DFT results

tetragonal BiOCl (P4/nmm), external pressure of 6 GPa by rSCAN -> theoretical lowest direct band-gap energy E_dir 3.389 eV [measured: BiOCl (P4/nmm) at ambient pressure: smallest direct gap 3.5 eV (298 K, optical absorption)]
Ba₂BiNbO₆ (P4/mmm), external pressure of 4.5 GPa by LDA -> electronic DOS in a window of about ±0.2 eV centered on the Fermi energy 0.134 states/eV per atom
GaSb-I, uniaxially strained by +1.6% along [001], zero transverse strain by PBEsol -> energy relative to the unstrained structure 1.457 meV atom⁻¹, uniaxial stress σ (positive in tension) 1.204 GPa
SnSeTe, free-standing 2D crystal, fixed MoSeTe cell by optB88-vdW (remark: doubtful) -> work function Φ 5.59 eV
Ta₃Ru₂ (P4/mmm), external pressure of 4.5 GPa by PBEsol -> cell parameter a 3.167 Å, c-axis lattice parameter 15.60 Å, density ρ 15.82 g/cm3, mean nearest-neighbour distance 2.721 Å, minimum distance from Ta to its nearest neighbors 2.700 Å, distance from Ta to its farthest first-shell neighbor 3.266 Å
ZrPtAs₂Cl₂ (P2/m) by PBE (remark: doubtful) -> electronic DOS in a window of about ±0.2 eV centered on the Fermi energy 0.349 states/eV per atom
Al₃Hf₂C₂N₃ (Imm2) by LAK -> CBM effective mass 0.39 mₑ
zinc-blende CdTe, -2.4% isotropic strain within the (001) plane by PBE+D3(BJ) -> mean atomic volume 34.3 A^3/atom [measured: unstrained CdTe (F-43m): volume 34.01 Å³/atom (diffraction)]
NiSi (Pmmn), +1.2% biaxial strain in the (100) plane by PBEsol -> theoretical E_g 0.00 eV [measured: unstrained NiSi (Pnma): band gap 0 eV (a metal, no gap)]
Pt2SSe3 (Cm) by LDA -> mean atomic volume 18.8 A^3/atom
ThCr2Si2-type SrPd2Sb2 (I4/mmm), +1.5% biaxial strain in the (001) plane by PBE -> electronic DOS in a window of about ±0.2 eV centered on the Fermi energy 0.371 states/eV per atom, energy relative to the unstrained structure 3.223 meV atom⁻¹, average of the two in-plane principal stresses (tension taken as positive) 1.298 GPa
wurtzite ZnO (P6₃mc), -0.8% isotropic strain within the (0001) plane by SevenNet-l3i5+D3(BJ) (machine-learned potential) -> mean atomic volume 12.1 A^3/atom [measured: unstrained ZnO (P63mc): volume 11.80 Å³/atom (diffraction)]
AgInIr₄O₈ (F-43m) by SevenNet-0 (machine-learned potential) -> lowest zone-center optical phonon frequency (negative if imaginary) 34.29 1/cm
AgInTe₂ (R3m) by PET-MAD-S 1.6 (machine-learned potential) -> Hill-averaged shear modulus G_H 8.97 GPa, Hill-averaged Young's modulus 24.91 GPa, c11 59.49 GPa, c12 35.06 GPa, c13 23.73 GPa, c33 52.45 GPa
Mo₂CoNi (P4/mmm) by PBEsol (remark: doubtful) -> electronic DOS in a window of about ±0.2 eV centered on the Fermi energy 1.457 states/eV per atom, ⟨v_F⟩ 2.555 10⁵ m/s
ordered W₀.₂₅Mo₀.₇₅S₁.₅Se₀.₅ (Cm), +3% isotropic strain within the (100) plane by r2SCAN+D3(BJ) -> cell parameter a 25.40 Å, lattice constant b 3.297 Å, c-axis lattice parameter 5.707 Å, density ρ 5.849 g/cm3, mean nearest-neighbour distance 2.442 Å, minimum distance from W to its nearest neighbors 2.419 Å
AgGaTi₂O₆ (P4/mmm) by MS2 -> electronic DOS in a window of about ±0.2 eV centered on the Fermi energy 0.228 states/eV per atom
Fe4STe3 (Amm2) by r²SCAN (remark: doubtful: it includes the strain energy of another functional's geometry) -> formation energy per atom -0.08 eV/atom
YFe2Si2 (I4/mmm) by PBE -> electronic DOS in a window of about ±0.2 eV centered on the Fermi energy 0.889 states/eV per atom
Sr₂RhO₄ (I4/mmm), external pressure of 5 GPa by PBEsol -> electronic DOS in a window of about ±0.2 eV centered on the Fermi energy 0.471 states/eV per atom, spin polarization P close to the Fermi level -25.81 %, largest local spin magnetic moment μ_spin 0.563 μB
Li4CuAsF3 (P6/mmm), at 1.5 GPa by PBEsol -> electronic DOS in a window of about ±0.2 eV centered on the Fermi energy 0.442 states/eV per atom
Bi₂Sb₄Se₂Te₇ (C2/m), uniaxially strained by +2.4% along [010], zero transverse strain by LDA -> energy relative to the unstrained structure 4.652 meV atom⁻¹, uniaxial stress σ (positive in tension) 1.973 GPa
MnFeNi₂ (P4/mmm), -2% isotropic strain within the (001) plane by PBEsol -> mean atomic volume 10.6 A^3/atom
Sn₃Ge₂Si (Cm), -3.6% uniaxial strain parallel to [100] by r²SCAN -> theoretical E_g 0.00 eV